Simulation summary

HSE06 gives FrAgSnCl2F4 (space group No. 5) (+0.8% biaxial strain in the (001) plane) (remark: doubtful) a hole conductivity effective mass (directional harmonic mean) of 5.698 m₀.
mBJ predicts that SrTl2MoWO8 (space group No. 160) has a hole conductivity effective mass (directional harmonic mean) of 1.488 m₀.
LDA predicts that Cs2AgBiBr6 (space group Fm-3m) has a hole conductivity effective mass (directional harmonic mean) of 0.341 m₀.
r2SCAN gives In3Y4BN8 (space group No. 156) (at 2.5 GPa) a hole conductivity effective mass (directional harmonic mean) of 4.292 m₀.
HSE06 gives Tl3AgH4 (space group No. 44) (remark: doubtful) a hole conductivity effective mass (directional harmonic mean) of 0.371 m₀.
r²SCAN+rVV10 predicts that SnC2N2S2 (space group No. 2) has a hole conductivity effective mass (directional harmonic mean) of 0.750 m₀.
WC gives Sr2ScO3F (space group P4/nmm) a hole conductivity effective mass (directional harmonic mean) of 1.624 m₀.
r²SCAN+D3(BJ) gives I2Br (space group C2) (+0.5% uniaxial strain along [100]) (remark: doubtful) a hole conductivity effective mass (directional harmonic mean) of 0.969 m₀.
PBEsol gives ordered Ga0.75Al0.25P (space group No. 8) a hole conductivity effective mass (directional harmonic mean) of 0.295 m₀.
LDA predicts that CsNa2Bi (space group No. 225) (on the lattice of CsNa2Sb) has a hole conductivity effective mass (directional harmonic mean) of 0.086 m₀, a Hill shear modulus of 14.36 GPa, a polycrystalline Young's modulus (Hill) of 36.07 GPa, a single-crystal elastic constant C11 of 48.76 GPa and a single-crystal elastic constant C12 of 12.53 GPa.
r²SCAN+rVV10 predicts that PtSeO4 (space group No. 63) has a hole conductivity effective mass (directional harmonic mean) of 2.329 m₀.
WC predicts that Cs2MnF2Br4 (space group No. 139) (remark: doubtful) has a hole conductivity effective mass (directional harmonic mean) of 0.997 m₀.
r2SCAN predicts that ZrMnO4 (space group No. 14) (at 6 GPa) (remark: doubtful) has a hole conductivity effective mass (directional harmonic mean) of 2.669 m₀.
LDA gives PdS6Br2 (space group No. 2) (-0.5% uniaxial strain along [001]) a hole conductivity effective mass (directional harmonic mean) of 1.313 m₀.
r2SCAN gives La6BiSbS6 (space group No. 8) a hole conductivity effective mass (directional harmonic mean) of 0.448 m₀.
PBEsol predicts that ordered AlP0.5As0.5 (space group No. 1) has a hole conductivity effective mass (directional harmonic mean) of 0.285 m₀ and a total-energy difference E − E(ordered I-42d) of 2.583 meV/atom.
PBEsol gives Au3NbS3Se (space group No. 160) a hole conductivity effective mass (directional harmonic mean) of 0.463 m₀, a Hill shear modulus of 21.22 GPa, a polycrystalline Young's modulus (Hill) of 54.36 GPa, a single-crystal elastic constant C11 of 68.89 GPa and a single-crystal elastic constant C12 of 25.48 GPa.
PBEsol gives Bi2O2Se (space group No. 139) (+2.25% shear strain between [001] and [100]) (remark: doubtful) a hole conductivity effective mass (directional harmonic mean) of 0.470 m₀. Experimentally, unstrained Bi2O2Se (I4/mmm) has a hole mass of 2.41 m_e (single crystal, longitudinal, ARPES).
PBEsol gives Ag2ZnCl4 (space group Aem2) (remark: doubtful) a hole conductivity effective mass (directional harmonic mean) of 2.603 m₀.
r2SCAN gives Ca3PSb (space group No. 59) a hole conductivity effective mass (directional harmonic mean) of 0.490 m₀ and a median photon energy hν for optical transitions of 3.540 eV.
r²SCAN+D3(BJ) gives BiTeF (space group No. 156) a hole conductivity effective mass (directional harmonic mean) of 0.453 m₀ and a median photon energy hν for optical transitions of 3.778 eV.
HSE06 gives Ga5N2P2As (space group Imm2) (remark: doubtful) a hole conductivity effective mass (directional harmonic mean) of 0.269 m₀.
rev-vdW-DF2 predicts that CsLuCl2Br2 (space group No. 160) (at 2 GPa) (remark: doubtful) has a hole conductivity effective mass (directional harmonic mean) of 1.303 m₀.
LMBJ predicts that Hf4O4TeS3 (space group No. 107) has a hole conductivity effective mass (directional harmonic mean) of 0.572 m₀.
LDA predicts that HgAlBr4 (space group No. 2) has a hole conductivity effective mass (directional harmonic mean) of 1.138 m₀.
PBEsol gives MoMnF5 (space group No. 15) a hole conductivity effective mass (directional harmonic mean) of 3.271 m₀ and a largest local magnetic moment (spin contribution) of 4.395 μB.
mBEEF predicts that CaNaAuGeS4 (space group No. 5) (-4.5% biaxial strain in the (010) plane) has a hole conductivity effective mass (directional harmonic mean) of 0.871 m₀.
r2SCAN predicts that Zr2Pt2GaBi (space group I-42d) (+1% biaxial strain in the (110) plane) has a hole conductivity effective mass (directional harmonic mean) of 0.424 m₀, an E_strain of 2.997 meV/atom and a mean in-plane stress σ∥ (positive = tensile) of 2.204 GPa.
GLLB-SC predicts that orthorhombic perovskite BaTiO3 (remark: doubtful) has a hole conductivity effective mass (directional harmonic mean) of 1.786 m₀.
PBEsol predicts that ordered ZnSe0.2Te0.8 (space group No. 8) (+3% uniaxial strain along [001], other dimensions held) has a hole conductivity effective mass (directional harmonic mean) of 0.178 m₀, an E_strain of 6.674 meV/atom and a uniaxial normal stress (compression negative) of 2.750 GPa.
GLLB-SC gives Al2S3 (space group No. 8) (remark: doubtful) a hole conductivity effective mass (directional harmonic mean) of 1.254 m₀.
optPBE-vdW predicts that FrRb2TaTe4 (space group No. 111) (P222 order with 67% unlike pairs) has a hole conductivity effective mass (directional harmonic mean) of 1.018 m₀.